First-principles data

- Sc15Os5C19 (P2/m): r2SCAN+rVV10 mass density 6.72 g/cm3, energy relative to the most stable decomposition products 24 meV/atom, atomization energy per atom 7.03 eV atom⁻¹, DOS at EF 0.25 per eV per atom
- MgNb2O4 (Pnnm, orthorhombic): r2SCAN, quasi-harmonic to first order direction-averaged linear expansion coefficient αL(300 K) computed with the r2SCAN functional 6.6 ×10⁻⁶ K⁻¹, mean linear CTE (300–1000 K, r2SCAN) 8.1 ×10⁻⁶ K⁻¹, r2SCAN Grüneisen parameter γ at 300 K 1.23, thermal pressure coefficient αK_T at 300 K calculated with r²SCAN 3.31 MPa/K
- LiIn2PTe2 (I-4m2, tetragonal), temperature: 300: r2SCAN+rVV10 LTC in the direction of easiest heat flow at 300 K from the phonon Boltzmann equation at the r2SCAN level 9.86 W/m-K, r2SCAN-BTE orientationally averaged lattice thermal conductivity at 300 K in the isotopically pure limit 7.83 W/m-K, four-phonon scattering fraction for heat-carrying modes at 300 K from the Boltzmann transport equation with r2SCAN 25.6 %, mean free path above which phonons carry half of the heat at 300 K (Boltzmann transport, r²SCAN) 85.2 nm, lattice thermal conductivity along the a axis at 300 K from the Boltzmann transport equation with r2SCAN 9.86 W/m-K, lattice thermal conductivity along the b axis at 300 K (BTE, r2SCAN) 9.86 W/m-K
- zircon-type gadolinium orthovanadate: r2SCAN B0 134 GPa [expt.: bulk modulus 114.6 GPa (powder, ultrasonic measurements)]